Formula	Space group	System	Method	Result	experiment
Rb4Li2BiSb	Amm2	-	HSEsol	volume 39 Å³/atom	-
rock-salt TaC	Fm-3m	+0.8% biaxial strain in the (110) plane	HSE03+SOC	volume 11 Å³/atom	unstrained TaC (Fm-3m): volume = 11.04 Å³/atom (diffraction)
hexagonal Co₃Ta₄	P6/mmm	-	WC	computed band gap 0.0 eV	-
rock-salt GaN	-	-2% (111) biaxial strain	GFN1-xTB (tight binding)	volume 11 Å³/atom	unstrained GaN (P63mc): volume = 11.52 Å³/atom (diffraction)